Computed values

LiTiRhSi (F-43m, No. 216)
functional: HSE06
calculated smallest valence-to-conduction band gap at the same k-point: 2.338 eV

PtS2Cl2 (C2/m), +2.4% uniaxial strain along [010]
functional: vdW-DF-cx
calculated smallest valence-to-conduction band gap at the same k-point: 0.812 eV

Cs2LuAgBr6 (Fm-3m, No. 225)
functional: revPBE0
calculated smallest valence-to-conduction band gap at the same k-point: 5.379 eV

double perovskite Ba2ScTaO6 (Fm-3m, No. 225)
functional: HSE06
calculated smallest valence-to-conduction band gap at the same k-point: 4.696 eV
experimental value: band gap 4.66 eV (powder, diffuse reflectance)

B2NP (Pmn21, No. 31)
functional: HSE06
calculated smallest valence-to-conduction band gap at the same k-point: 1.548 eV

LaPbSbO6 (P312, No. 149), pressurized to 15 GPa
functional: PBEsol+D3(BJ)
calculated smallest valence-to-conduction band gap at the same k-point: 2.687 eV

Cs3Li3P2 (R-3m, No. 166)
functional: SCAN0
calculated smallest valence-to-conduction band gap at the same k-point: 3.252 eV

SnZrCl6 (R-3)
functional: HSE06
calculated smallest valence-to-conduction band gap at the same k-point: 3.285 eV

LaBrClI (Pm, No. 6)
functional: r2SCAN
calculated smallest valence-to-conduction band gap at the same k-point: 3.002 eV

CsGaNH (P3m1, No. 156)
functional: HSE06
calculated smallest valence-to-conduction band gap at the same k-point: 2.734 eV

Ca2CuO2Br (R-3m, No. 166), cell parameters taken from Ca2CuO2Cl
functional: TPSS
calculated smallest valence-to-conduction band gap at the same k-point: 2.829 eV

Cd4Te3Se (Amm2)
functional: RS-DDH
calculated smallest valence-to-conduction band gap at the same k-point: 1.411 eV

orthorhombic BaTiO3, [010]–[001] shear strain: +3%
functional: RS-DDH
calculated smallest valence-to-conduction band gap at the same k-point: 4.323 eV
experimental value: unstrained BaTiO3 (tetragonal, P4mm): smallest direct gap 3.05 eV (single crystal, 298 K, from k^2 extrapolation, optical absorption edge)

BiVO4 (I41/a, No. 88), cell parameters taken from YVO4
functional: HSEsol
calculated smallest valence-to-conduction band gap at the same k-point: 3.034 eV

SnSiO4 (Cmmm, No. 65)
functional: PBEsol
calculated smallest valence-to-conduction band gap at the same k-point: 2.111 eV

B2PAs (I-42d, No. 122), (100) plane strained biaxially by +1.6%
functional: PBE0-1/3
calculated smallest valence-to-conduction band gap at the same k-point: 3.209 eV

Ga2Al2B3P7 (Imm2, No. 44)
functional: r2SCAN
calculated smallest valence-to-conduction band gap at the same k-point: 0.919 eV

CaO2 (C2/c, No. 15)
functional: HSE06
calculated smallest valence-to-conduction band gap at the same k-point: 5.511 eV

AlBN2 (R3m), +1.5% shear strain between [1-100] and [0001]
functional: TASK
calculated smallest valence-to-conduction band gap at the same k-point: 5.063 eV

AlIn3P4 (P-43m), -3% uniaxial strain along [111]
functional: HSE06
calculated smallest valence-to-conduction band gap at the same k-point: 1.971 eV
experimental value: AlIn3P4 (alloy, P63mc): band gap 2.05 eV (nanostructure, 300 K, cathodoluminescence)

Na2TaSBr5 (I4mm)
functional: DD-r2SCANH
calculated smallest valence-to-conduction band gap at the same k-point: 3.871 eV

Rb2YGaBr6 (R-3, No. 148), cell parameters taken from Rb2ScGaBr6
functional: HSE06
calculated smallest valence-to-conduction band gap at the same k-point: 3.981 eV

Sr2CAs2ClBr (Cm, No. 8)
functional: PBEsol
calculated smallest valence-to-conduction band gap at the same k-point: 1.251 eV

In4GaAl3P8 (P-4m2, No. 115)
functional: r2SCAN
calculated smallest valence-to-conduction band gap at the same k-point: 1.926 eV

HgCd4Se5 (I-4, No. 82)
functional: HSE06
calculated smallest valence-to-conduction band gap at the same k-point: 1.127 eV

CdAl2O4 (Pnma, No. 62)
functional: r2SCAN+D3(BJ)
calculated smallest valence-to-conduction band gap at the same k-point: 3.546 eV

B2PSb (R3m), +1% uniaxial strain along [11-20]
functional: optB88-vdW
calculated smallest valence-to-conduction band gap at the same k-point: 0.830 eV

Ba2AuInO4 (P4/mmm, No. 123)
functional: PBEsol
calculated smallest valence-to-conduction band gap at the same k-point: 1.709 eV

Mg2Zn2S3Te (R3m), +1.5% biaxial strain in the (0001) plane, other dimensions held
functional: M05
calculated smallest valence-to-conduction band gap at the same k-point: 2.189 eV

Rb3SeO4H (P-43m, No. 215), cell parameters taken from Cs3SeO4H
functional: r2SCAN
calculated smallest valence-to-conduction band gap at the same k-point: 3.912 eV

MoBr6 (R-3), at 8 GPa
functional: HSE06
calculated smallest valence-to-conduction band gap at the same k-point: 0.215 eV

Hg2Zn4TeSSe4 (C2, No. 5), [100]–[010] shear strain: +3.6%
functional: r2SCAN+SOC
calculated smallest valence-to-conduction band gap at the same k-point: 0.641 eV